DFT results

| compound | space group | system | theory | remark | result | expt. |
|---|---|---|---|---|---|---|
| BaAl4 | I4/mmm | - | DFT-r2SCAN | - | shear modulus of elasticity 37 GPa; elastic modulus 91 GPa | - |
| YRuB3 | Cmcm | ISPIN = 1 | DFT-PBE | - | density 6.52 g/cm3; E_coh 6.35 eV atom⁻¹; DOS(E_F) 0.42 per eV per atom | - |
| NaFeP | P4/nmm | - | r2SCAN+rVV10 | - | mean atomic volume 16.8 Å³/atom | - |
| AlBO3 | C2/c | - | DFT-r2SCAN | - | mean atomic volume 7.5 Å³/atom | AlBO3 (R-3c): volume 7.91 Å³/atom (diffraction) |
| CaGd2BeO5 | I4/mcm | - | DFT-PBE | - | calculated E_gap 3.02 eV | - |
| Cd4Te3Se | I-42m | - | DFT-HSE06 | - | mean atomic volume 33.8 Å³/atom | - |
| Na3Mg2SbO6 | C2/m | - | G0W0 with the Bethe-Salpeter equation (from r2SCAN) | estimated for the indirect exciton, with the direct one at 5.70 eV | calculated G0W0+BSE optical gap 5.58 eV | - |
| Ca2Fe3O7 | C2/m | - | r2SCAN+U | - | E_form -2.14 eV atom⁻¹ | - |
| manganese metatitanate | R3c | - | DFT-HSE06 | - | calculated lowest direct bandgap 3.18 eV | - |
| Ba2BiRhN2 | P4/mmm | - | r2SCAN+rVV10 | - | net spin moment 0.00 Bohr magnetons per atom | - |
| V2Ni3Be | P63/mmc | - | DFT-r2SCAN | - | shear modulus of elasticity 108 GPa; elastic modulus 274 GPa | - |
| ordered Sn0.25Ge0.5Si0.25 | I-42d | - | DFT-HSE06 | - | calculated lowest direct bandgap 1.06 eV | - |
| Pd4Sn7Bi | R3m | - | DFT-r2SCAN | - | density 8.75 g/cm3; formation energy with respect to competing phases 28 meV atom⁻¹; E_coh 3.77 eV atom⁻¹; DOS(E_F) 0.35 per eV per atom | - |
| TiP-type molybdenum monocarbide | - | - | DFT-r2SCAN | - | density 8.75 g/cm3; E_coh 6.75 eV atom⁻¹; DOS(E_F) 0.32 per eV per atom | MoC (hexagonal): density 9.06 g/cm³ |
| VWB | Cmcm | - | DFT-PBE | - | density 11.81 g/cm3; formation energy with respect to competing phases 55 meV atom⁻¹; E_coh 7.19 eV atom⁻¹; DOS(E_F) 0.36 per eV per atom | - |
| dilithium sulfate | Cmcm | - | DFT-r2SCAN | - | calculated E_gap 7.10 eV | - |
| FeGe4P4 | P1 | - | DFT-r2SCAN | - | mean atomic volume 17.3 Å³/atom | - |
| Dy3CoGaS7 | P63 | - | DFT-r2SCAN | - | E_form -1.74 eV atom⁻¹ | - |
| VFe4Al8 | I4/mmm | - | DFT-r2SCAN | - | density 4.51 g/cm3; formation energy with respect to competing phases 10 meV atom⁻¹; E_coh 4.27 eV atom⁻¹; DOS(E_F) 0.37 per eV per atom | - |
| Sm3Y2CuBi3 | P63/mcm | - | DFT-PBEsol | - | ΔE(f → empty bands) in the Hubbard-I limit 5.4 eV | - |
| Ru2As | Pnma | - | DFT-r2SCAN | - | net spin moment 0.00 Bohr magnetons per atom | - |
| Zr5Ni4Al | P4/m | - | DFT-r2SCAN | - | mean atomic volume 17.0 Å³/atom | - |
| NiFe4Ti3O12 | P1 | - | r2SCAN+U | - | mean atomic volume 10.3 Å³/atom | - |
| CaCoRu2Si2 | Cmmm | - | DFT-r2SCAN | - | maximum local moment m_max 0.98 μB; magnetization 0.00 T; abs((N_↑ − N_↓)/(N_↑ + N_↓)) at E_F 0.0 %; E(lowest non-FM order) − E(FM) -8 meV per magnetic atom | - |